Computed values

Calculations on SiC (P3m1) with HSE06 yield a volume of 10.3 Å³ per atom. Measurements on SiC (24-layer polytype, R3m) find a volume of 10.37 Å³/atom (diffraction). With r2SCAN+rVV10, we obtain for Nb2S (P4/nmm) (uniaxial strain ε = +1% along [110]) a volume of 17.2 Å³ per atom. With HSE06, we obtain for Ni2AuAg (Fm-3m) (remark: doubtful) a volume of 14.2 Å³ per atom. Calculations on Sn5GeSi3C3 (Cm) with PBEsol (remark: doubtful: it relaxed to a cell whose proportions differ from the given one's by over 8%) yield a volume of 20.3 Å³ per atom. Calculations on MnReAl10 (Imm2) with PET-OMat-S (machine-learned potential) yield a volume of 14.9 Å³ per atom. With HSE06, we obtain for Pd5Au (P4/mmm) (remark: doubtful: it relaxed to a cell whose proportions differ from the given one's by over 8%) a volume of 15.4 Å³ per atom. With LAK, we obtain for C15b Laves phase CaMgNi4 a volume of 14.7 Å³ per atom. Calculations on SbTeSe (C2/m) with MS-B86bl yield a volume of 31.9 Å³ per atom. With PBEsol, we obtain for W2Ni (Cmmm) a volume of 13.9 Å³ per atom. Calculations on V2Se2BrCl (Pm) with HSE06+D3(BJ) yield a volume of 21.0 Å³ per atom. With PET-MAD-S 1.6 (machine-learned potential), we obtain for rock-salt TiC (Fm-3m) (uniaxial strain ε = -1.5% along [001]) a volume of 10.2 Å³ per atom. When unstrained TiC (Fm-3m) is measured, the volume is 10.13 Å³/atom (diffraction). With PET-OMat-S (machine-learned potential), we obtain for NaLaGeO4 (P4/nmm) a volume of 13.1 Å³ per atom. With rVV10, we obtain for TiWSSe3 (P3m1) a volume of 21.3 Å³ per atom. With PBEsol, we obtain for Na2MnSnTe4 (P-4) a volume of 34.6 Å³ per atom. Calculations on B2NP (P-4m2) with GFN1-xTB (tight binding) yield a volume of 8.8 Å³ per atom. Calculations on GaB4N4Sb (Imm2) with HISS yield a volume of 9.1 Å³ per atom.